First-principles data

Compound; Symmetry; Case; Functional; Volume [Å³/atom]; experiment
Al2B2NAs3; Amm2, no. 38; -; r²SCAN; 15.4; -
MoRuAl; P-6m2, no. 187; -; PBEsol; 14.4; -
Sn3HgSTe3; R3m; -; MACE-MPA-0 (machine-learned potential); 29.7; -
Ge3Pb5; Fmm2, no. 42; -; r²SCAN; 34.2; -
Ru; -; biaxially strained by -0.8% in the (0001) plane; LDA; 12.9; unstrained Ru (P63/mmc): volume 13.57 Å³/atom (diffraction)
CFN; I4mm; at 2 GPa; HSE06+D3; 14.5; -
Pt2Cu3Al2; R3m, no. 160; -; r²SCAN; 13.7; -
Cs2AgBiBr6; Fm-3m; +1% biaxial strain in the (111) plane; TPSS; 38.0; -
CaCdOS; P63mc; +0.5% uniaxial strain along [0001]; SCAN; 19.5; -
Fe2O; P-3m1; -; mBEEF; 10.5; -
InGaPSb; P3m1, no. 156; -; SevenNet-0 (machine-learned potential); 28.2; -
SnGe3Se3Te; Pm, no. 6; -; LDA; 23.6; -